Formula, Space group, Theory, Volume [Å³/atom], measured
Ni3Sn2, Pnma, DFT-HSE06, 14.9, -
Ca2Lu3GaSi2O12, I41/acd, DFT-r2SCAN, 12.2, -
Na2PoO4, Pbcn, DFT-r2SCAN, 14.1, -
Mg3Sb2, P31m, DFT-PBEsol, 31.2, Mg3Sb2 (P-3m1): volume = 26.18 Å³/atom (diffraction)
WTeO6, R-3, r2SCAN+U, 12.1, -
Ba3Mg4Ag2, I4/mcm, r2SCAN+rVV10, 33.7, -
BaPdSe, Cmcm, DFT-r2SCAN, 27.9, -
CuInS2, C222, PBE0, 21.5, CuInS2 (I-42d): volume = 21.20 Å³/atom (diffraction)